Calculations on Co2MnO6 [C2/m] with r2SCAN+U+rVV10 yield a mean electron effective mass of 3.90 electron masses.
With r2SCAN, we obtain for Ruddlesden-Popper Fe2O7Sr3 a Curie temperature of 104 K, a mean field temperature of 775 K, a Curie Weiss temperature of 775 K and a magnon bandwidth of 234 meV.
With r2SCAN+SOC, we obtain for conduction electrons in β-InSe a highest power factor over relaxation time (900 K) of 15 ×10¹⁰ W/(m K² s).
Calculations on B4Mn [Pnnm] with r2SCAN+SOC yield a magnetic anisotropy constant of 0.021 MJ/m³ and a magnetic anisotropy energy of 0.0047 meV per magnetic atom.
With HSE06+SOC, we obtain for electrons in MgS [R3m] a Seebeck coefficient at 300 K (doping 1e+18 per cm³) of -325 μV/K and a Seebeck coefficient at 300 K (doping 1e+19 per cm³) of -145 μV/K.
With r2SCAN+rVV10, we obtain for C20H15AuN2Sn [C2/c] a quadrupole coupling size (Au) of 1218 MHz and a highest NQR line (Au) of 611 MHz.
Experiment gives CuInTe2 (I-42d) a band gap of 1.0 eV. Calculations on CuInTe2 [I-42d] (on the r2SCAN+rVV10 structure) with G0W0@r2SCAN, plus r2SCAN's shift by spin-orbit coupling yield a calculated least direct gap of 0.78 eV.
Calculations on the GaN(110) (F-43m)/PbS(100) (Fm-3m) heterointerface with r2SCAN+rVV10 with HSE06 band edges (remark: this method missed its lab check) yield a conduction offset (film less substrate) of 1.26 eV.
With r2SCAN with HSE06 band edges, we obtain for Ba on Zr's site in Ba3Zr2O7 [I4/mmm] (in the growth that favours it most) (remark: further charges may be stable) a formation energy with Fermi level at valence band top (charge 0) of 4.25 eV and a formation energy with Fermi level at valence band top (charge -2) of 7.43 eV.
Calculations on AuGaNbZn [Pmmm] with r2SCAN yield a quadrupole coupling size (Au) of 372 MHz and a highest NQR line (Au) of 187 MHz.
Calculations on C36H26Cl2N2O8 [P-1] with r2SCAN+rVV10 shifted to the HSE06 gap yield a Abbe number of 6.5.
With r2SCAN+rVV10 shifted to the HSE06 gap, we obtain for KBr2Cl [Cm] a Abbe number of 12.
With r2SCAN+SOC, we obtain for conduction electrons in As2S2Se [P2_1/c] a Seebeck coefficient at 300 K (doping 1e+21 per cm³) of -12 μV/K.
With r2SCAN with HSE06 band edges, we obtain for an Al_Hf center in F6HfLi2 [P-31m] (growth conditions most conducive to defect formation) (remark: further charges may be stable) a formation energy with Fermi level in mid gap of -0.71 eV.
Calculations on Bi on Ga's site in Bi25GaO39 [P1] (in the growth that favours it most) with r2SCAN with HSE06 band edges (remark: further charges may be stable) yield a formation energy with Fermi level at valence band top (charge +1) of -0.24 eV and a formation energy with Fermi level at valence band top (charge 0) of 1.16 eV.
Calculations on C15H10N4 [P-1] with r2SCAN+rVV10 yield a mean Bader charge (H) of 0.05 e.
With r2SCAN+SOC, we obtain for Mg2MnN4Nb [P2/m] an orbital moments (spins along b, Mn) of -0.011 μB, an orbital moments (spins along [1 0 0.81], Mn) of -0.011 μB and an orbital moments (spins along [1 0 0.81], Nb) of -0.003 μB.
Calculations on Ag3Cd2O6Ru [C2/m] with r2SCAN+SOC yield a magnetic anisotropy constant of 0.028 MJ/m³ and a magnetic anisotropy energy of 0.031 meV per magnetic atom.
With r2SCAN+SOC, we obtain for Sb2SrZn [Pnma] (remark: The undoped crystal's own electrons and holes change the coefficient by 10 μV/K or more up to 10²⁰ per cm³ at 300 K, up to 10²⁰ at 600 K and up to 10²¹ at 900 K, and the second set's often at heavier doping and lower temperature too. Those values, of which some even have their sign reversed, hang on the overlap, and on giving electrons and holes the same relaxation time. r2SCAN can close a real gap) a undoped Seebeck coefficient with scattering by density of states (300 K) of -4 μV/K.
Calculations on Ag2Cl8CsIr [P-1] with r2SCAN+rVV10 yield a field gradient Vzz (Ir) of 12.3 ×10²¹ V/m², a field gradient's asymmetry (Ir) of 0.56, a quadrupole coupling size (Ir) of 243 MHz and a highest NQR line (Ir) of 128 MHz.
Calculations on the 197Au Mössbauer spectrum of Ag5AuLa6 [Cmmm] with r2SCAN yield a quadrupole splitting (Au) of 0.16 mm/s, a field gradient Vzz (Au) of 1.47 ×10²¹ V/m² and a field gradient's asymmetry (Au) of 0.27.
Calculations on the 193Ir Mössbauer spectrum of YIrGa2 [Cmcm] with r2SCAN yield a quadrupole splitting (Ir) of 1.92 mm/s, a field gradient Vzz (Ir) of 11.6 ×10²¹ V/m² and a field gradient's asymmetry (Ir) of 0.68.
Calculations on AgIn2Ir2Mg5 [P4/mbm] with r2SCAN yield a field gradient Vzz (Ir) of 4.83 ×10²¹ V/m², a field gradient's asymmetry (Ir) of 0.30, a quadrupole coupling size (Ir) of 95.2 MHz and a highest NQR line (Ir) of 48.3 MHz.
With r2SCAN+SOC, we obtain for YCo2RhB [P4/mmm] a magnetic anisotropy constant of -0.86 MJ/m³ and a magnetic anisotropy energy of -0.18 meV per magnetic atom.